First-principles data

When Co2FeMn2Ni7 in Pm, monoclinic is calculated with r2SCAN, the V/N is 11.2 Å³ per atom. When the (11-20) surface of FeCo2 in P-3m1 (4.9 Å film) is calculated with PBEsol, the maximum local spin moment is 2.892 μB. When CoNiSi4 in R-3m, rhombohedral is calculated with PBE, the D(E) averaged from about 0.4 eV below to about 0.4 eV above EF is 0.216 states/eV per atom. When the (10-10) surface of wurtzite CdTe in P63mc (15.8 Å film) is calculated with WC, the ionisation energy is 5.28 eV. When CdTe (F-43m) is measured, the ionisation energy is 5.78 eV. When the ordered W0.5Mo0.5Si2(100) surface in Cmmm, orthorhombic (6.7 Å thick layer) is calculated with PBEsol (remark: doubtful: it includes the strain energy of another functional's geometry), the γ_surf is 2.48 J/m². When rutile F2Mn in P42/mnm, tetragonal is calculated with revPBE, the maximum local spin moment is 4.455 μB. Experiment gives it an ordered moment of 5 μB (rutile, for Mn). We ran PBEsol on CoNi2 in C2/m, monoclinic and found that its magnetization M is 0.97 Bohr magnetons per atom. We ran PBEsol0 on a neutral La-on-Mg antisite (La_Mg) in Ga2La3Mg3Tl in P3, trigonal (calculated in a cell of 27 atoms) and found that its maximum local spin moment is 0.167 μB. We ran r2SCAN+rVV10 on a neutral Mg monovacancy (V_Mg) in spinel Mg2O4Si (calculated in a cell of 56 atoms) and found that its total spin magnetic moment of the cell is 2 μB and its maximum local spin moment is 0.200 μB. We ran rVV10 on a neutral Ga vacancy (site 4 of 4) in Ga4TeSe3 in P3m1 (32-atom cell) and found that its average outward displacement of the defect's nearest neighbors is -0.269 Å and its maximum host-atom displacement Δr_max is 1.268 Å. When a neutral Cu-on-Br antisite (Cu_Br) (4-fold site) in Br3CsCu2 in Cmcm, orthorhombic (calculated in a cell of 24 atoms) is calculated with HSE06, the theoretical largest energy gap near the Fermi level is 3.219 eV and the theoretical ε(lowest unoccupied) − ε(highest occupied) is 3.219 eV. In the lab, undoped Br3CsCu2 (Cmcm) shows an optical gap of 3.89 eV (powder, photoluminescence excitation peak at room temperature). When BaCa3Zr4O12 in P-42m is calculated with rigid-ion Morse (force field), the V/N is 13.7 Å³ per atom. When the Pb2Se2SnTe(100) surface in Imm2, orthorhombic (8.7 Å thick layer) is calculated with PBEsol (remark: doubtful), the theoretical electronic band gap is 0.52 eV. When Ti2ZrVGe2Si6 in C222 is calculated with r2SCAN, the D(E) averaged from about 0.4 eV below to about 0.4 eV above EF is 0.328 states/eV per atom and the ΔE_mix vs. C222 TiVGeSi3 and C222 TiZrGeSi3 is 11.75 meV per atom. We ran PBEsol on the (11-20) surface of HfTiN2 in P-6m2 (7.6 Å film) and found that its γ_surf is 2.95 J/m². We ran PBEsol on As substituting for Ge (9-fold site) in Pd6Ge2Si in P3 (1 in 6) and found that its unit cell dimension a is 6.632 Å, its unit-cell parameter c is 3.439 Å, its avg. dopant–NN distance (9 neighbors) is 2.537 Å and its volume change per atom is 0.133 %. We ran LDA on a nanosheet of CuI in P3m1, trigonal (1 ML) and found that its ionisation energy is 4.80 eV. Experiment gives CuI (F-43m) an ionisation energy of 5.2 eV. When a (11-20)-oriented film of B2Zr (t ≈ 8 Å, outermost Zr atoms replaced with Hf) is calculated with WC, the D(E) averaged from about 0.2 eV below to about 0.2 eV above EF is 0.441 states/eV per atom. We ran PBE on a neutral vanadium monovacancy (v_V) in GaO6Sr2V in Fm-3m, cubic (40-atom supercell, elemental reference states) and found that its formation energy is 14.41 eV. When neutral H in an interstitial position (H_i) in ordered Ge0.5Si0.5O2 in I-4, tetragonal (-2% biaxial strain in the (001) plane, 30-atom supercell) is calculated with PBEsol, the maximum host-atom displacement Δr_max is 0.581 Å. We ran PBE on Al2GaO6Sc in P21/c, monoclinic and found that its formation energy is -2.64 eV atom⁻¹. We ran revPBE on the (110) surface of Ca3BN3 in P4/mmm (5.1 Å film) and found that its theoretical electronic band gap is 1.29 eV. We ran LDA on the Ru2TiW(110) surface in P4/mmm, tetragonal (6.3 Å thick layer) (remark: doubtful: it includes the strain energy of another functional's geometry) and found that its γ_surf is 2.90 J/m². When the BFeNi(010) surface in Ima2, orthorhombic (5.0 Å thick layer) is calculated with PBEsol, the γ_surf is 3.23 J/m². We ran r2SCAN on a neutral Zn monovacancy (V_Zn) (site 1 of 3) in Mg3OSe5Zn3 in R3, rhombohedral (calculated in a cell of 24 atoms) and found that its maximum local spin moment is 0.336 μB. We ran SevenNet-0 (machine-learned potential) on AlGa2In3Sb6 in Pm, monoclinic and found that its V/N is 33.3 Å³ per atom. We ran r2SCAN on Mo substituting for Nb (site 1 of 3) in TaNb2P3 in C2 (25% Mo) and found that its unit cell dimension a is 4.695 Å, its unit-cell edge length b is 11.32 Å, its unit-cell parameter c is 7.424 Å, its avg. dopant–NN distance (6 neighbors) is 2.508 Å and its volume change per atom is -1.729 %. When Te on the S site (Te_S) in greenockite (CdS) (1 out of 24) is calculated with r2SCAN+D3(BJ) (remark: doubtful: it includes the strain energy of another functional's geometry), the ΔE_sub is 0.90 eV. When the AsBaPt(001) surface in P213, cubic (10.1 Å thick layer) is calculated with BLYP (remark: doubtful: it includes the strain energy of another functional's geometry), the γ_surf is 0.45 J/m². When Pd4Se in P-421c, tetragonal is calculated with PBEsol, the D(E) averaged from about 0.2 eV below to about 0.2 eV above EF is 0.447 states/eV per atom. When the (11-20) surface of TlIn in R-3m (8.7 Å film) is calculated with revPBE, the D(E) averaged from about 0.2 eV below to about 0.2 eV above EF is 0.598 states/eV per atom. We ran PBEsol on the wurtzite InSb(11-20) surface (9.2 Å thick layer) and found that its avg. NN distance rNN is 2.803 Å, its distance between the top and bottom atomic planes of the slab is 7.444 Å and its smallest interatomic separation is 2.789 Å.